{"compound": "Be2MgS3", "space_group": "P3m1, trigonal", "method": "hybrid DFT (HSE06)", "volume [Å^3/atom]": 16.9}
{"compound": "nickel monophosphide", "space_group": "Fm-3m, cubic", "method": "DFT (r2SCAN)", "volume [Å^3/atom]": 15.9, "lab value": "NiP (Pbca): volume 12.72 Å³/atom (diffraction)"}